DFT results

- hexagonal NaLuO2 (P63/mmc): PET-MAD-S 1.6 (machine-learned potential) volume 13 Å³/atom
- Zn3HgS3Te (Pmm2): DFT-r2SCAN density 5.581 g/cm³, mean distance to the nearest neighbour 2.418 Å, lattice constant a 4.000 Å, lattice constant b 4.043 Å, lattice constant c 11.41 Å, mean distance from the Zn site to its 4 nearest neighbours 2.407 Å
- monoclinic Sr2Mg2Ag4AlIn3 (Cm): PET-MAD-S 1.6 (machine-learned potential) shear modulus (Hill average) 20.55 GPa, Young's modulus (Hill average) 53.93 GPa, highest zone-centre vibration of the computed cell 251.3 cm⁻¹, energy of mixing from SrMgAg2In2 and SrMgAg2Al2 in the P-3m1 structure 3.841 meV/atom, Poisson's ratio (Hill average) 0.312, longitudinal speed of sound in a polycrystal 3.571 km/s
- tetragonal TaZr2 (I4/mmm): vdW-DF2 volume 23 Å³/atom
- orthorhombic Cr4N (Cmmm): DFT-HSE06 (remark: doubtful: it relaxed to a cell whose proportions differ from the given one's by over 8%) density of states within about 0.2 eV of the Fermi level 0.665 states/eV per atom
- orthorhombic Mg2Zn2S3Te (Cmmm): DFT-PBEsol volume 18 Å³/atom
- zinc-blende SiGe (F-43m), +2.4% shear strain between [001] and [110]: GFN1-xTB (tight binding) (remark: without LO-TO splitting) highest zone-center phonon 338 cm-1 [observed: Si0.5Ge0.5 (diamond-type random alloy, Fd-3m): highest zone-centre phonon = 490 cm⁻¹ (film, 300 K, Raman scattering)]
- cubic Cs2SCl6 (Fm-3m): DFT-r2SCAN volume 30 Å³/atom
- rhombohedral SrIn2P2 (R-3m): DFT-PBEsol shear modulus (Hill average) 35.31 GPa, Young's modulus (Hill average) 87.61 GPa, elastic constant C11 111.5 GPa, elastic constant C12 26.37 GPa, elastic constant C13 31.80 GPa
- hexagonal GaAl2N3 (P63mc), at 16 GPa: DFT-PBEsol (remark: without LO-TO splitting) highest zone-center phonon 902 cm-1
- rhombohedral SrLa2ZrO6 (R3): WC formation energy -3.5 eV/atom
- ScAlN2 (P3m1), -1% biaxial strain in the (11-20) plane: OFR2 computed smallest direct gap 3.407 eV
- rhombohedral ScInO (R-3m): HISS density of states within about 0.2 eV of the Fermi level 0.299 states/eV per atom
- rhombohedral In3Ga2N5 (R3m): DFT-r2SCAN formation energy -0.2 eV/atom
- WTi2S5Te (P3m1): r2SCAN+D3(BJ) computed band gap 0.0 eV
- rhombohedral Ba2AuAs (R-3m): DFT-PBEsol shear modulus (Hill average) 13.58 GPa, Young's modulus (Hill average) 35.07 GPa, elastic constant C11 53.32 GPa, elastic constant C12 17.74 GPa, elastic constant C13 24.30 GPa
- monoclinic ZnGa2S2Te2 (C2): HISS bulk modulus 45 GPa
- rhombohedral InGa4N2As3 (R3m), at 6 GPa: r2SCAN+D3(BJ) volume 18 Å³/atom
- monoclinic LiAg2NbSe2S2 (P2): LAK volume 30 Å³/atom
- tetragonal AuCu2Zn (I-4m2): DFT-PBEsol elastic Debye temperature 255.6 K
- trigonal CrHfAs2 (P-3m1): DFT-r2SCAN volume 18 Å³/atom
- monoclinic MgHg3S2SeTe (Cm): DFT-PBEsol volume 28 Å³/atom
- D022 NbAl3: DFT-HSE06 density of states within about 0.4 eV of the Fermi level 0.125 states/eV per atom, highest zone-centre vibration of the computed cell 386.1 cm⁻¹
- orthorhombic Hg2Mg2STe2Se (Amm2): MS0 hole mass (harmonic mean over directions) 0.219 m_e
- rhombohedral CS14 (R-3m), at 4.5 GPa: HSE06+D3 computed smallest direct gap 3.302 eV
- cubic ZrFeRhGa (F-43m), at 12 GPa: DFT (LDA) (remark: without LO-TO splitting) highest zone-center phonon 255 cm-1
- In3N2As (P3m1): DFT-r2SCAN volume 19 Å³/atom
- rhombohedral NaLaLi2Cl6 (R3): PET-OMAD-S (machine-learned potential) elastic constant C44 19.27 GPa, highest zone-centre vibration of the computed cell 287.6 cm⁻¹, Poisson's ratio (Hill average) 0.223, longitudinal speed of sound in a polycrystal 4.232 km/s, transverse speed of sound in a polycrystal 2.527 km/s, elastic Debye temperature 292.5 K
- La2GaSi2Ge (P-6m2): vdW-DF2 (remark: doubtful: it includes the strain energy of another functional's geometry) formation energy -0.4 eV/atom
- cubic CaRhCu4 (F-43m), on the lattice of CaAgCu4: DFT-r2SCAN resistivity at 300 K 37 μΩ cm
- monoclinic Ti3VCr2N6 (C2/m): HSE12 volume 9 Å³/atom
- monoclinic MgCdPb4S2Se4 (Cm): DFT (LDA) computed band gap 1.1 eV